Computed values

compound & space group & theory & formation energy per atom [eV per atom] & experiment \\
\hline
Na6H2TeS & Fm-3m, #225 & r2SCAN+rVV10 & -0.8 & - \\
Sr2BeN2 & I4/mmm, #139 & r2SCAN+rVV10 & -1.0 & - \\
cubic scandium fluoride & - & GGA-PBEsol & -4.0 & formation enthalpy = -1629.2 kJ/mol (298 K) \\
SrMg4Se5 & Imm2 & r2SCAN meta-GGA & -1.5 & - \\
CuPt3O4 & Pm-3n & r2SCAN meta-GGA & -0.4 & - \\
RbAgAu2Se2 & C2/m, #12 & r2SCAN+rVV10 & -0.5 & - \\
PrRhAl4Si2 & P4/mmm & r2SCAN+rVV10 & -0.6 & - \\
CaAl2Si2-type BaCd2As2 & P-3m1 & r2SCAN meta-GGA & -0.8 & - \\
NiHg2In2 & Pn-3m & r2SCAN meta-GGA & 0.0 & - \\
Li2Ca3AgPb3 & P-6m2, #187 & r2SCAN meta-GGA & -0.5 & - \\
Bi2GeSe4 & R3m, #160 & r2SCAN+rVV10 & -0.3 & - \\
K5Ba5Cu12Te20 & P4mm, #99 & r2SCAN meta-GGA & -0.8 & - \\
Cs2GeS3 & C2/m, #12 & r2SCAN+rVV10 & -1.2 & - \\
ZnSnS2 & Pnma, #62 & r2SCAN meta-GGA & -0.7 & - \\
TeCl2F2 & P-3, #147 & r2SCAN+D4 & -1.4 & - \\
alpha-tellurium monoiodide & - & r2SCAN+D4 & -0.1 & formation enthalpy = -7.95 kJ/mol (α, 298.15 K, vapour pressure) \\
NASICON-type RbZr2(AsO4)3 & - & r2SCAN meta-GGA & -2.3 & - \\
zirconium silicate (ZrSiO4) & I41/amd, #141 & r2SCAN meta-GGA & -3.4 & formation enthalpy = -2034 kJ/mol \\
Ca3BeTiN4 & Pnna, #52 & GGA-PBEsol & -1.2 & - \\
ScAlMoO6 & P321, #150 & r2SCAN+U & -2.9 & - \\
Rb3AgSn4 & Pmmn, #59 & r2SCAN+rVV10 & -0.3 & - \\
Ti3PtN & I4/mcm, #140 & r2SCAN+rVV10 & -1.4 & - \\
K2O2 & Immm & r2SCAN meta-GGA & -1.2 & K2O2 (Cmce): formation enthalpy = -494.1 kJ/mol (298.15 K) \\
CuZrTe2 & P3m1, #156 & r2SCAN meta-GGA & -0.6 & - \\